When AgH4BiO4 [P2/m, no. 10] is calculated with revPBE+D3(BJ), the calculated Eg is 1.22 eV.
When Ti2Ta2Ru5Ni [P4mm, no. 99] is calculated with DFT (LDA), the calculated Eg is 0.00 eV.
When BeZnSeTe [P3m1, no. 156] ((0001)-plane biaxial strain: +0.75%) is calculated with DFT (PBE), the calculated Eg is 1.26 eV.
We ran LAK on ordered Zr0.5Ti0.5O2 [P-4m2, no. 115] and found that its calculated Eg is 3.01 eV. As measured, Zr0.5Ti0.5O2 (alloy, Pbcn) has a band gap of 3.65 eV (diffuse reflectance at room temperature).
We ran DFT (r2SCAN) on PbNbAsO6 [P312, no. 149] and found that its calculated Eg is 1.56 eV.
When ordered AlP0.5Sb0.5 [R3m, no. 160] is calculated with hybrid DFT (HSE06), the calculated Eg is 1.05 eV.
When SbAlP2 [P-4m2, no. 115] is calculated with DFT (PBEsol), the calculated Eg is 0.00 eV.
When a two-dimensional (2D) nanosheet of ScSbSe2Te (+2% in-plane biaxial strain) is calculated with RPBE, the calculated Eg is 1.04 eV.
We ran HSEsol on Sc2GaAlO6 [R3] (+3% biaxial strain in the (0001) plane, other dimensions held) and found that its calculated Eg is 5.96 eV.
We ran HSE06@PBE on CsCl-type TlI [Pm-3m] and found that its calculated Eg is 1.90 eV. As measured, TlI (Cmcm) has a band gap of 2.79 eV.
We ran DFT (PBEsol) on potassium hexabromoselenate (K2SeBr6) [Fm-3m, no. 225] (uniaxially strained by +1% along [110]) and found that its calculated Eg is 1.53 eV.
We ran DFT (PBEsol) on V6CoNi [Pm-3, no. 200] (uniaxially strained by +1% along [001]) and found that its calculated Eg is 0.00 eV.
We ran HSE06@PBE on indium sulfide (In2S3) [R-3m, no. 166] and found that its calculated Eg is 1.21 eV. When In2S3 (β, I41/amd) is measured, the band gap is 2.1 eV (indirect).
We ran hybrid DFT (HSE06) on rock-salt sodium fluoride [Fm-3m, no. 225] (at 3 GPa) and found that its calculated Eg is 9.01 eV. Experimentally, NaF (Fm-3m) at ambient pressure has a band gap of 11.5 eV.
When Na6PBi [P-6m2, no. 187] ((0001)-plane biaxial strain: +2.25%) is calculated with DFT (LDA), the calculated Eg is 0.00 eV.
We ran PBE0@PBE on Na2H2SbBr [Pm] (on the lattice of Na2H2SbCl) and found that its calculated Eg is 1.86 eV.
When tetragonal germanium disulfide [I-42d, no. 122] is calculated with GW (G0W0 from PBE), the calculated Eg is 3.52 eV. In the lab, GeS2 (phase not stated) shows a band gap of 3.4 eV.
We ran DFT (LDA) on Ni2CuSn [F-43m, no. 216] (at 2 GPa) and found that its calculated Eg is 0.00 eV.
When InAlAsSb [Pmm2, no. 25] (uniaxially strained by +2.4% along [001]) is calculated with hybrid DFT (HSE06), the calculated Eg is 0.64 eV.
When InCu7O4 [C2/m, no. 12] is calculated with HSE03, the calculated Eg is 1.18 eV.
When Rb2Mg8YLuSb8 [C2/m, no. 12] (under biaxial strain of +2% in the (001) plane, other dimensions fixed) is calculated with r²SCAN0, the calculated Eg is 1.79 eV.
We ran HSE06@PBE on Ge4SSe2Te [Pm, no. 6] and found that its calculated Eg is 0.93 eV.
When Tl2Y2S3O [Pm, no. 6] ((001)-plane biaxial strain: -1%) is calculated with DFT (PBEsol), the calculated Eg is 1.21 eV.
We ran RPBE on barium orthoplumbate (Ba2PbO4) [Pbam, no. 55] and found that its calculated Eg is 0.92 eV. In experiments on Ba2PbO4 (tetragonal, I4/mmm), the band gap is 1.7 eV (powder).
When chalcopyrite BeSiAs2 is calculated with HSE06@PBE, the calculated Eg is 1.62 eV.
We ran HSE06@PBE on ordered SnS1.5Se0.5 [Pmc21, no. 26] (uniaxially strained by -2% along [010]) and found that its calculated Eg is 1.43 eV.
We ran HSE06@PBE on Mg2CdZn3O6 [Cm, no. 8] ((001)-plane biaxial strain: +1%) and found that its calculated Eg is 2.54 eV.
When ordered Ge0.5Si2.5N4 [I-4, no. 82] ((001)-plane biaxial strain: +3%) is calculated with DFT (LDA), the calculated Eg is 3.34 eV.
We ran optB88-vdW on monoclinic hafnium oxide (uniaxially strained by -1% along [001]) and found that its calculated Eg is 4.09 eV. Measurements on unstrained HfO2 (monoclinic, P21/c) find a band gap of 5.7 eV.
We ran PW91 on ZrGeSi2O8 [C2] (-3% biaxial strain in the (100) plane) and found that its calculated Eg is 4.44 eV.
We ran LAK on HfNb2TiO8 [Cmm2, no. 35] (uniaxially strained by -1.5% along [001]) and found that its calculated Eg is 0.00 eV.
We ran RPBE on scheelite-type silver pertechnetate [I41/a, no. 88] and found that its calculated Eg is 1.46 eV.